We ran LDA on In4GaAlAs6 in Cm, monoclinic (external pressure of 1 GPa) (remark: doubtful: the gap is so narrow that the bands may be crossed or inverted) and found that its calculated Eg^dir is 0.097 eV.

When rutile GeO2 in P42/mnm is calculated with r²SCAN, the calculated Eg^dir is 2.401 eV. In the lab, it shows a band gap of 4.6 eV (rutile).

We ran r²SCAN on WO3 in P-421m and found that its calculated Eg^dir is 1.533 eV. Measurements on WO3 (P21/c) find a smallest direct gap of 3.5 eV (direct optical gap, photoelectrochemical).

When β-silicon nitride (+1.5% biaxial strain parallel to (0001)) is calculated with r²SCAN, the calculated Eg^dir is 4.893 eV. In experiments on unstrained Si3N4 (c (cubic), Fd-3m), the band gap is 4.8 eV.

We ran LDA on ordered In0.5Al0.5P0.25As0.75 in R3m, rhombohedral (lattice fixed to that of In2Ga2PAs3) and found that its calculated Eg^dir is 0.692 eV.

When In3GaO6 in R3 (-3% biaxial strain in the (0001) plane) is calculated with GLLB-SC, the calculated Eg^dir is 3.124 eV.

We ran HSE06@PBE on ordered In0.25Ga0.25Al0.5N in P-6m2, hexagonal (external pressure of 4 GPa) and found that its calculated Eg^dir is 3.066 eV.

We ran r2SCAN+D3(BJ) on AlIn2P2As in I-4m2 and found that its calculated Eg^dir is 1.408 eV.

When SnSe2O6 in Pa-3, cubic (+0.75% uniaxial strain parallel to [001]) is calculated with HSE06@PBE, the calculated Eg^dir is 4.720 eV.

When Zr4HfO10 in R-3m (+2% biaxial strain in the (0001) plane) is calculated with r2SCAN+rVV10, the calculated Eg^dir is 4.219 eV.

We ran LDA+U on Cs2CuSbF6 in P4/mmm, tetragonal and found that its calculated Eg^dir is 0.967 eV.

We ran r2SCAN+rVV10 on Pb2SeTe in Pmn21 and found that its calculated Eg^dir is 0.733 eV. In experiments on PbSe0.5Te0.5 (alloy, Fm-3m), the band gap is 0.3 eV (300 K, optical gap).

When MgSn5O6 in Cm, monoclinic is calculated with HSE06@PBE, the calculated Eg^dir is 1.848 eV.

We ran HSE06 on Na6SbBi in P-6m2, hexagonal (-0.5% uniaxial strain parallel to [1-100]) and found that its calculated Eg^dir is 0.468 eV.

We ran GW (G0W0@PBE) on NaBiSeTe in P3m1 and found that its calculated Eg^dir is 1.144 eV.

We ran r2SCAN0 on CuPt-ordered Ga0.5In0.5As and found that its calculated Eg^dir is 1.046 eV. When Ga0.5In0.5As (alloy, F-43m) is measured, the band gap is 0.72 eV (polycrystal, 300 K, direct, n = 5e16 to 2.5e18 cm-3, photoconductivity).

When ordered MoSe1.75Te0.25 in Cm, monoclinic (under uniaxial strain of +2% in the [001] direction, other dimensions fixed) is calculated with rev-vdW-DF2, the calculated Eg^dir is 1.102 eV.

We ran HSE06@PBE on KBS2 in R3m and found that its calculated Eg^dir is 1.251 eV.

We ran HSE06@PBE on Ga4Br7 in R-3m, rhombohedral (-0.75% biaxial strain parallel to (0001)) and found that its calculated Eg^dir is 2.961 eV.

When ordered CdS0.5Se0.5 in P3m1, trigonal (-0.5% biaxial strain parallel to (0001)) is calculated with rSCAN, the calculated Eg^dir is 1.054 eV.

We ran HSE03 on ordered Sn0.5Ge0.5O2 in Cmmm, orthorhombic and found that its calculated Eg^dir is 2.154 eV.

We ran r²SCAN on TlGaS2 in I4/mcm (on the lattice of TlGaSe2) and found that its calculated Eg^dir is 1.224 eV. In experiments on unstrained TlGaS2 (monoclinic, C2/c), the smallest direct gap is 2.62 eV (single crystal, low temperature, exciton peak plus estimated exciton binding energy, exciton absorption).

When HfSnSi2O8 in I-4m2, tetragonal is calculated with HSE06, the calculated Eg^dir is 4.265 eV.

When ordered K3Ta0.5Nb0.5Se4 in R3, rhombohedral is calculated with HSE06@PBE, the calculated Eg^dir is 2.928 eV.

When ordered Sn0.125Si0.875 in Amm2, orthorhombic (external pressure of 1.5 GPa) is calculated with LDA, the calculated Eg^dir is 0.298 eV.

When SiGe in Imm2 is calculated with r²SCAN, the calculated Eg^dir is 0.546 eV.

We ran WC on niobium pentoxide (Nb2O5) in Cmmm, orthorhombic (under uniaxial strain of +2.4% in the [100] direction, other dimensions fixed) and found that its calculated Eg^dir is 2.046 eV. Measurements on unstrained Nb2O5 (orthorhombic, Pbam) find a band gap of 3.5 eV.

When Na2ZnBr4 in Pnma, orthorhombic (-2.25% biaxial strain parallel to (001)) is calculated with optB86b-vdW, the calculated Eg^dir is 3.719 eV.

When titanium trisulfide (TiS3) in P2_1/m, monoclinic is calculated with r²SCAN, the calculated Eg^dir is 0.590 eV. When it is measured, the band gap is 1.3 eV.

We ran GW (G0W0@PBEsol) on Janus SnSSe in P3m1, trigonal and found that its calculated Eg^dir is 1.776 eV.

When La2PbSnO6 in R-3, rhombohedral is calculated with PBE, the calculated Eg^dir is 2.937 eV.

We ran PBE0@PBE on Lu2GaAlO6 in P-6m2 and found that its calculated Eg^dir is 6.012 eV.